Calculated properties

formula  symmetry  system  functional  average volume per atom [Å³/atom]  expt.
H4MnAs3NS6  R3  +2.25% biaxial strain in the (0001) plane  DFT-HSE06  19.4  unstrained H4MnAs3NS6 (R3): volume 17.63 Å³/atom (93 K, diffraction)